DFT results

GGA-PBEsol run on rocksalt ZrN (space group Fm-3m, cubic), +1% uniaxial strain along [111] finished: N(E) within ~0.2 eV of E_F = 0.326 states/eV per atom, average Fermi velocity = 10.30 10⁵ m/s, strain energy per atom = 1.197 meV atom⁻¹, uniaxial stress (tension positive) = 3.312 GPa
RPBE run on Cd2AgAu (space group Fm-3m, cubic), on the lattice of AuAgZn2 finished: N(E) within ~0.2 eV of E_F = 0.224 states/eV per atom, average Fermi velocity = 15.24 10⁵ m/s
GGA-PBE run on WC-type TaN, +3% biaxial strain in the (0001) plane finished: N(E) within ~0.2 eV of E_F = 0.040 states/eV per atom, strain energy per atom = 44.76 meV atom⁻¹, mean biaxial stress (tension positive) = 20.75 GPa
DFT-LDA run on CaCu5-type Co5La, +2% biaxial strain in the (0001) plane, other dimensions held finished: N(E) within ~0.2 eV of E_F = 1.829 states/eV per atom, near-E_F spin polarization = -79.29 %, maximum local spin moment = 1.509 μB; vs measured: unstrained Co5La (P6/mmm): ordered moment 1.76 μB (for Co, 293 K, time-of-flight neutron powder diffraction)